Computed values

Crystal; Space group; System; observed; Theory; Result
orthorhombic SiAs2; Pbam; -; -; r2SCAN+rVV10; ε(0) 10.8
La3Sb2S; Fddd; -; -; r2SCAN+rVV10; E_form -1.80 eV atom⁻¹
Ga6AgBa(112); P4/mmm; -; -; r2SCAN meta-GGA; E_vac − EF 3.85 eV
PdCaP2O7; Imma; -; -; HSE06 hybrid DFT; calculated band-gap energy 2.37 eV
Zr4HfO; C2/c; -; -; isotropic Eliashberg theory in r2SCAN; superconducting Tc within the isotropic approximation to Eliashberg theory 0.5 K
In2CuLiSe4; I-4; -; -; AMSET without the carriers' screening of phonons (r2SCAN's bands fitted to HSE06's, with spin-orbit coupling); "POP share of the total hole scattering rate at 900 K (pure crystal) 96 %; p-type power factor anisotropy at 900 K (AMSET, best-axis peak over worst-axis value at the same doping) 1.2; maximum p-type power factor along the best axis at 900 K from AMSET 16.6 μW/(cm K²); hole conductivity σp from AMSET (10¹⁹ holes/cm³, 900 K) 11 S/cm; hole mobility at p = 10¹⁹ cm⁻³ and 900 K (AMSET) 7 cm²/Vs"
MgLi2O2; P-3m1; -; -; HSE06 hybrid DFT; net magnetization 0.00 μ_B/atom
TiP-type HfAs; P6_3/mmc; -; -; r2SCAN+rVV10, from the Fermi surface; mean plasma energy ħω_p 3.06 eV
ferberite (WFeO4); -; start: r²SCAN; -; DFT (r2SCAN); band gap of the r2SCAN starting point for G0W0 0.53 eV
NaSbI4; C2/m; -; -; r2SCAN's bands fitted to HSE06's (with spin-orbit coupling); energy gap Eg of the band structure used, at the HSE06+SOC level 1.74 eV
InMg2PN4; Pmn2_1; -; -; AMSET without the carriers' screening of phonons (r2SCAN's bands fitted to HSE06's, with spin-orbit coupling); "hole mobility at 900 K (AMSET) 1 cm²/Vs; maximum p-type power factor at 900 K from AMSET 3.8 μW/(cm K²); AMSET-predicted Seebeck coefficient α at nh = 10¹⁹ cm⁻³ and T = 900 K 558 μV K⁻¹; maximum p-type thermoelectric figure of merit at 900 K (assumed κL) 0.30; μh (AMSET, 900 K, second-best axis) 1 cm²/Vs; polar optical phonon scattering rate of holes in the pure crystal at 900 K 474.6 per ps"
Dy2TeS2; Pnma; -; -; r2SCAN, on the structure from HSE06; high-frequency dielectric constant calculated with r2SCAN 8.85
MoSn2O5; P2_1/c; -; -; a photodiode's simulation (drift-diffusion, with HSE06's gap and AMSET on r2SCAN's bands); "photodiode 3 dB bandwidth 0.17 GHz; bandwidth-efficiency product 0.17 GHz; saturation current density J_sat 21.8 A/cm²; QE at 248 nm 100 %"
Ca4TeSe3; R3m; temperature: 300; -; Boltzmann equation in PET-MAD, on a structure that the potential relaxed and DFT didn't; "average κL at 300 K (MLIP, BTE) 3.45 W/(m·K); lattice thermal conductivity along the most conductive direction at 300 K from the Boltzmann transport equation with a machine-learned potential 4.28 W/(m·K); smallest eigenvalue of κ_lat (ML potential, phonon BTE, T = 300 K) 1.77 W/(m·K); ratio of maximum to minimum directional lattice thermal conductivity at 300 K from the Boltzmann transport equation with a machine learning interatomic potential 2.42; Tr(κL)/3 of the isotope-pure crystal at 300 K from the phonon Boltzmann equation with an ML interatomic potential 3.53 W/(m·K); MLIP-BTE average phonon linewidth normalized by frequency at 300 K 1.40 %"
Sn3TiCa4Si4O20; P-1; -; -; PBE0; calculated band-gap energy 5.98 eV
CaSr2TeO6; P2_1/c; -; volume 13.91 Å³/atom (diffraction); DFT (PBEsol); volume 13.8 Å3/atom